First-principles data

- LaSc2In2N5 in C2/m: DFT (LDA) average volume per atom 13 Å^3/atom
- Pt2Mo-type MoNi2 in Immm: hybrid DFT (HSE06) (remark: without LO-TO splitting) highest optical phonon frequency at Γ 265 cm^-1
- W<sub>3</sub>S<sub>8</sub>O in Cmmm, at 2 GPa: DFT (r2SCAN) average volume per atom 26 Å^3/atom
- Rh<sub>5</sub>Sn<sub>3</sub> in Cmmm: AM05 D(E) averaged from about 0.2 eV below to about 0.2 eV above E<sub>F</sub> 0.561 states/eV per atom
- HfZnAl<sub>2</sub> in I4/mmm: BEEF-vdW in-plane ρλ product 10.06 10⁻¹⁶ Ω m², ρ<sub>0</sub> × λ (∥ c) 9.815 10⁻¹⁶ Ω m²
- La<sub>4</sub>SnSe<sub>3</sub> in I4/mmm, -0.8% uniaxial strain along [100]: HISS D(E) averaged from about 0.2 eV below to about 0.2 eV above E<sub>F</sub> 0.328 states/eV per atom, strain energy E<sub>s</sub> 0.992 meV/atom, σ<sub>uniaxial</sub> (tensile > 0) -1.318 GPa
- TaCoGe in P4/nmm, +0.75% uniaxial strain along [001]: DFT (r2SCAN) lowest optical phonon frequency at Γ (imaginary shown as negative) 91.26 cm^-1
- B20 CrGe: DFT (LDA) magnetic moment per atom 0.0 Bohr magnetons per atom
- K<sub>2</sub>Na<sub>2</sub>OSe in P4mm, +1.6% biaxial strain in the (100) plane: DFT (r2SCAN) lattice parameter c 7.191 angstrom, ρ<sub>calc</sub> 2.645 g cm⁻³, mean NN distance 2.724 angstrom, shortest Na–X distance (X in the first shell) 2.484 angstrom, maximum first-shell bond length around sodium 2.532 angstrom
- NbNi<sub>3</sub> in Pmmn: rev-vdW-DF2 D(E) averaged from about 0.2 eV below to about 0.2 eV above E<sub>F</sub> 0.667 states/eV per atom
- CsCl-type KH in Pm-3m, -1.2% biaxial strain in the (001) plane: DFT (LDA) (remark: without LO-TO splitting) highest optical phonon frequency at Γ 513 cm^-1
- CaPtSe6 in P-1: DFT-PBEsol compression modulus 24 GPa
- K<sub>2</sub>HgSnSe<sub>4</sub> in I-42m, at 2 GPa: hybrid DFT (HSE06) computed minimum direct band gap 2.501 eV
- LiAlS<sub>2</sub> in I-42d: DFT (r2SCAN) ρ<sub>calc</sub> 2.056 g cm⁻³, mean NN distance 2.305 angstrom, length of lattice vector a 5.569 angstrom, lattice parameter c 10.21 angstrom, ⟨d<sub>NN</sub>⟩ (Li site, 4-fold coordination) 2.440 angstrom
- SrTiP2O8 in P-3, no. 147: vdW-DF3-opt1 average volume per atom 12 Å^3/atom [measured: SrTiP2O8 (C2/c): volume 12.90 Å³/atom (293 K, diffraction)]
- CaAl2S4 in R-3m: RPA@r2SCAN heat of formation -1.7 eV atom⁻¹